DFT results

formula  space group  case  theory  result  lab value
TiMo  Cmmm, orthorhombic  under uniaxial strain of +0.5% in the [010] direction  GGA-PBE  lowest zone-centre optic mode frequency (negative when imaginary) 165.8 cm-1  -
Zr2N2S  P-3m1  -  r²SCAN  volume 14.6 Å³/atom  volume = 14.43 Å³/atom (diffraction)